ordered ScPt<sub>2</sub>Zn<sub>0.5</sub>Cd<sub>0.5</sub> (Cmmm)
functional: r²SCAN
atomic volume: 16 A^3/atom

ZrCoGe (P4/nmm)
functional: r²SCAN
atomic volume: 16 A^3/atom

K<sub>3</sub>VO<sub>4</sub> (I-42m), -1% biaxial strain in the (001) plane
functional: r²SCAN
atomic volume: 20 A^3/atom
measured: unstrained K3VO4 (I-42m): volume = 17.82 Å³/atom (diffraction)

W2MoGeC4 (P3m1), -1% biaxial strain in the (11-20) plane
functional: r²SCAN
atomic volume: 12 A^3/atom

GeGa<sub>2</sub>O<sub>4</sub> (Ama2), -2% biaxial strain in the (010) plane
functional: MACE-MPA-0 (machine-learned potential)
atomic volume: 15 A^3/atom

BiGaO3 (Pcca)
functional: r2SCAN+D3(BJ)-ATM
atomic volume: 14 A^3/atom

KRbLaYTe<sub>4</sub> (P2/m), -1.6% biaxial strain in the (001) plane
functional: HSE
atomic volume: 38 A^3/atom

PbHgS<sub>2</sub> (Pmc2<sub>1</sub>)
functional: PET-OMat-S (machine-learned potential)
atomic volume: 31 A^3/atom

TiIrPtNi (Pmmm)
functional: MACE-MPA-0 (machine-learned potential)
atomic volume: 14 A^3/atom

Ru3Co2Al5 (P4/mmm)
functional: r²SCAN
atomic volume: 13 A^3/atom

Ta<sub>5</sub>V (P4/mmm), +3% uniaxial strain along [110]
functional: rev-vdW-DF2
atomic volume: 17 A^3/atom

ordered Ti<sub>2</sub>Se<sub>0.5</sub>S<sub>0.5</sub> (P-6m2)
functional: SOGGA
atomic volume: 16 A^3/atom